CsCdAuS2 (space group Cmme) / r2SCAN-L / formation energy -0.87 eV/atom
iseite (Mn₂Mo₃O₈) / r2SCAN+D3 (remark: D3 may have made this false) / lattice constant a 5.768 Å / lattice constant c 10.184 Å [lab value: a = 5.795, c = 10.265 Å (12 K, X-ray powder diffraction)]
orthorhombic BaCrO₄ (barium chromate) (space group Pnma) / optB88-vdW / formation energy -2.69 eV/atom [lab value: formation enthalpy = -1446 kJ/mol (298 K)]
orthorhombic LiGaO₂ (lithium gallate) (space group Pna2₁), on the r2SCAN structure / r2SCAN with independent particles and G0W0's gap, at 589 nm / refractive index 1.69 / birefringence 0.0107 [lab value: refractive index = 1.7477 (single crystal, at 500 nm, least principal value)]
monoclinic K₃GdF₆ (space group P2₁/c) / revPBE+D3 / magnetic moment 0.70 μB/atom
tetragonal FeGa₃ (iron trigallide) (space group P4₂/mnm), on the r2SCAN structure / HISS / calculated band gap 1.08 eV
cubic Be₂C (beryllium carbide) (space group Fm3̄m) / vdW-DF3-opt2 / isotropic shear modulus 236 GPa / isotropic Young's modulus 511 GPa / isotropic Poisson's ratio 0.0849 / elastic constant C11 579 GPa / elastic constant C12 18.2 GPa / elastic constant C13 18.2 GPa [lab value: Young's modulus = 313.81 GPa (293 K), Poisson's ratio = 0.1 (ceramic, 298 K, hot pressed, 92% dense, 90-96% pure)]
cubic perovskite potassium cobalt fluoride / BEEF-vdW (remark: in its own antiferromagnetic order) / magnetic moment 0.00 μB/atom